| Compound | Space group | Case | Functional | Remark | Result | experimental value |
|---|---|---|---|---|---|---|
| orthorhombic UMnO₄ | Imma, #74 | point defect Cu(Mn), 1 out of 4 | HSE06 | doubtful | theoretical largest energy gap near the Fermi level 0.235 eV; theoretical highest occupied to lowest unoccupied eigenvalue gap 0.000 eV; net magnetic moment of the simulation cell (spin only) 14 Bohr magnetons; max. atomic spin moment ms 4.357 Bohr magnetons | - |
| tetragonal AgTlI₂ | I4/mcm, #140 | neutral point defect Liᵢ, calculated in a cell of 32 atoms | HSE06 | - | theoretical largest energy gap near the Fermi level 2.242 eV; theoretical highest occupied to lowest unoccupied eigenvalue gap 0.000 eV | - |
| monoclinic Ca₂LaNbO₆ | Pc, #7 | point defect P(O) (site 6 of 6), 1 out of 24 | HSE06 | - | theoretical largest energy gap near the Fermi level 1.708 eV; theoretical highest occupied to lowest unoccupied eigenvalue gap 1.708 eV; net magnetic moment of the simulation cell (spin only) 1 Bohr magnetons; max. atomic spin moment ms 0.461 Bohr magnetons | - |
| CdZnSe2 | R3m | neutral Zn vacancy (site 2 of 2), 32-atom cell | r2SCAN | - | theoretical largest energy gap near the Fermi level 1.288 eV; theoretical highest occupied to lowest unoccupied eigenvalue gap 0.000 eV | undoped CdZnSe2 (alloy, F-43m): band gap 2.1 eV (experimental value quoted from Adachi's 2009 compilation) |
| monoclinic CdZn₂S₂Se | Cm, #8 | point defect Hg(Cd) (next to 4 S), 1 out of 6 | HSE06 | - | theoretical largest energy gap near the Fermi level 2.226 eV; theoretical highest occupied to lowest unoccupied eigenvalue gap 2.226 eV | - |
| orthorhombic ScAuO₃ | Cmmm, #65 | neutral point defect Sc(Au) (site 1 of 2), calculated in a cell of 30 atoms | r²SCAN0 | - | theoretical largest energy gap near the Fermi level 3.890 eV; theoretical highest occupied to lowest unoccupied eigenvalue gap 3.890 eV | - |
| Rb4CdZnSn2 | C2/m | Ag substituting for Zn, 1 in 4 | HSE06 | doubtful: the moment doesn't fit the electron count, so bands are partly filled on this k-mesh | theoretical largest energy gap near the Fermi level 0.391 eV; theoretical highest occupied to lowest unoccupied eigenvalue gap 0.000 eV; net magnetic moment of the simulation cell (spin only) 0.777 Bohr magnetons; max. atomic spin moment ms 0.139 Bohr magnetons | - |
| In2PbF4 | - | sheet | HISS | - | theoretical largest energy gap near the Fermi level 3.603 eV; theoretical highest occupied to lowest unoccupied eigenvalue gap 3.603 eV | - |